Calculated properties

Q: What does hybrid DFT (HSE06) give for SbI3 (C2/m)?
A: The theoretical bandgap energy is 2.25 eV.
When SbI3 (R-3) is measured, the band gap is 2.1 eV (single crystal, 295 K, optical absorption).

Q: What does a learned potential, Reuss's bound at 300 K, on a structure that the potential relaxed and DFT didn't give for LaY2Tc (#62)?
A: The bulk modulus in the Reuss approximation at room temperature computed with a machine-learned force field is 58 GPa.

Task: estimate the DFT (r2SCAN) result for MgTeO4 (#65).
Answer: electron DOS mass 0.34 mₑ, smallest principal value of the conduction-band effective mass tensor 0.27 mₑ, m*_e along the heaviest axis 0.51 mₑ, splitting between the lowest and next conduction bands at the conduction band minimum 2.63 eV, density of states effective mass of holes m_dh 1.65 mₑ and smallest principal effective mass of holes 1.24 mₑ

Q: What does r²SCAN+rVV10, from the optical spectrum give for Ba4PtHg3 (#123)?
A: The Drude plasma frequency is 4.05 eV.